{"formula": "Sr2TiVTe6", "sg": "P-3m1", "xc": "PBE", "average volume per atom [A^3/atom]": 31.2}
{"formula": "PbCd2SSe2", "sg": "P-3m1", "case": "+1.2% (0001) biaxial strain", "xc": "PBE", "average volume per atom [A^3/atom]": 24.9}
{"formula": "TiWC2", "sg": "Pmm2", "xc": "LAK", "average volume per atom [A^3/atom]": 10.9}
{"formula": "WMoSSe3", "sg": "P3m1", "xc": "r2SCAN+D3(BJ)", "average volume per atom [A^3/atom]": 19.8}
{"formula": "HgI", "sg": "Fm-3m", "xc": "LDA", "average volume per atom [A^3/atom]": 29.9, "experimental value": "HgI (I4/mmm): volume 35.39 Å³/atom (diffraction)"}
{"formula": "CoNiIn2", "sg": "P4/mmm", "case": "+2% (100) biaxial strain", "xc": "LDA", "average volume per atom [A^3/atom]": 14.5}
{"formula": "WSeTe", "sg": "P-6m2", "xc": "PBE+D3(BJ)", "average volume per atom [A^3/atom]": 22.0}
{"formula": "Ga8P5As3", "sg": "Pm", "xc": "GFN1-xTB (tight binding)", "average volume per atom [A^3/atom]": 23.0}
{"formula": "Hf4CN", "sg": "I-4m2", "case": "-1.5% (001) biaxial strain", "xc": "PET-OMat-S (machine-learned potential)", "average volume per atom [A^3/atom]": 15.9}
{"formula": "Cu6AlGa", "sg": "Pmm2", "case": "at 15 GPa", "xc": "PET-OMAD-S (machine-learned potential)", "average volume per atom [A^3/atom]": 11.0}
{"formula": "WC-type ZrTe", "case": "+1.5% (0001) biaxial strain", "xc": "LDA", "average volume per atom [A^3/atom]": 23.3, "experimental value": "unstrained ZrTe (P-6m2): volume 23.63 Å³/atom (diffraction)"}
{"formula": "Al4AsSb3", "sg": "Cm", "case": "+0.75% (010) biaxial strain", "xc": "PBE", "average volume per atom [A^3/atom]": 29.1}
{"formula": "ZrTa2Mo", "sg": "P2/m", "case": "under an applied pressure of 10 GPa", "xc": "EAM (force field)", "average volume per atom [A^3/atom]": 17.4}
{"formula": "PbSe", "sg": "Cmcm", "case": "under uniaxial strain of +1.2% in the [100] direction", "xc": "LDA", "average volume per atom [A^3/atom]": 27.4, "experimental value": "unstrained PbSe (Fm-3m): volume 28.71 Å³/atom (diffraction)"}
{"formula": "Sr2Cu3O5", "sg": "Immm", "case": "-1% (100) biaxial strain", "xc": "PBEsol", "average volume per atom [A^3/atom]": 12.1}
{"formula": "InAgOTe", "sg": "P3m1", "xc": "r2SCAN+D3(BJ)-ATM", "average volume per atom [A^3/atom]": 22.3}